Calculated properties

crystal, space group, case, functional, remark, result, experiment
CoRuNi₂Ge₄, Pm, "ε_[010] = +2.4%, uniaxial", PBEsol, -, average volume per atom 13 Å³/atom, -
MnP-type nickel monosilicide, -, -, PBEsol, -, "theoretical density 6.098 g cm⁻³; ⟨dNN⟩ 2.266 angstrom; a 5.142 angstrom; b 3.319 angstrom; unit cell dimension c 5.539 angstrom; ⟨dNN⟩ (Ni site, 10-fold coordination) 2.463 angstrom", "density 5.92 g/cm³ (orthorhombic, theoretical density), a = 5.175, b = 3.332, c = 5.609 Å (diffraction, on the paper's own axes)"
Mn₆GaSn, P-6m2, -, LDA, -, electronic DOS in a window of about ±0.2 eV centered on the Fermi energy 1.495 states/eV per atom; spin polarisation of the electronic states near the Fermi level 60.79 %; largest atomic spin magnetic moment 1.215 μB, -
HfSe₂O₆, P2₁/c, -, PBE, -, average volume per atom 17 Å³/atom, -
ordered In₀.₆Ga₀.₄P₀.₂Sb₀.₈, R3m, -, PET-OMAD-S (machine-learned potential), -, bulk modulus B0 46 GPa, -
cubic LAO, -, -, PBEsol, without LO-TO splitting, highest optical phonon frequency at Γ 680 cm⁻¹, -
LiInW2O8, P2, -, r2SCAN, doubtful, orientationally averaged effective hole mass (harmonic average) 2.683 m_e, -
delta-niobium nitride, -, -, SevenNet-l3i5 (machine-learned potential), -, average volume per atom 11 Å³/atom, volume 10.47 Å³/atom (diffraction)
HfSiO4, P2, -, r2SCAN, -, formation enthalpy -3.2 eV atom⁻¹, "HfSiO4 (I41/amd): formation enthalpy -2050 kJ/mol (powder, 298 K, drop solution calorimetry)"
Bi₂MnFeO₆, R3, -, revPBE, -, electronic DOS in a window of about ±0.2 eV centered on the Fermi energy 0.485 states/eV per atom; spin polarisation of the electronic states near the Fermi level -70.68 %; largest atomic spin magnetic moment 3.588 μB, -
Heusler Ru₂FeSn, -, -, PBEsol, -, a 6.148 angstrom; theoretical density 10.77 g cm⁻³; ⟨dNN⟩ 2.662 angstrom, "a = 6.2 Å (Heusler, 298 K)"
MgCd₃Zn₃O₇, Cm, "uniaxially strained by +1.6% along [001], zero transverse strain", PBE, -, ⟨dNN⟩ 2.070 angstrom; shortest Zn–neighbor distance in the first coordination shell 2.001 angstrom; maximum first-shell Zn–neighbour separation r_max 2.041 angstrom, -